Calculated properties

Bi2CdO4 (space group I4_1/amd); r²SCAN; mean atomic volume 17.7 Å3/atom [measured: volume = 17.49 Å³/atom (293 K, diffraction)]
CoSiTa (space group Pnma); r2SCAN+rVV10; mean atomic volume 12.9 Å3/atom
RbLiCl2 (space group Cmcm); r²SCAN; mean atomic volume 26.8 Å3/atom
CrO6Sr2Ta (space group Fm-3m); HSE; mean atomic volume 12.2 Å3/atom
Ba2CuO4 (space group I4/mmm); r2SCAN+rVV10; mean atomic volume 14.6 Å3/atom
β-Ca2SiO4 (space group P21/c); r²SCAN; mean atomic volume 12.3 Å3/atom [measured: volume = 12.32 Å³/atom (diffraction)]
SnIrSe (space group P21/c); r²SCAN; mean atomic volume 20.4 Å3/atom
Pt7Rh2 (space group P-31m); r²SCAN; mean atomic volume 15.1 Å3/atom
rosiaite-type MnO6Sb2; r2SCAN+U; mean atomic volume 12.2 Å3/atom [measured: volume = 12.16 Å³/atom (298 K, diffraction)]
InZr3N2 (space group P63/mmc); r²SCAN; mean atomic volume 15.6 Å3/atom
Ti2VTe4 (space group C2/m); r²SCAN; mean atomic volume 25.0 Å3/atom
GeW (space group P2_13); r²SCAN; mean atomic volume 15.3 Å3/atom
La3OSi2 (space group Cmmm); r2SCAN+rVV10; mean atomic volume 23.1 Å3/atom
BHf3Se3 (space group P2_1/m); r²SCAN; mean atomic volume 20.1 Å3/atom
GaMg7 (space group P-6m2); r²SCAN; mean atomic volume 21.8 Å3/atom
Ga3RuY (space group Pm-3m); r²SCAN; mean atomic volume 17.4 Å3/atom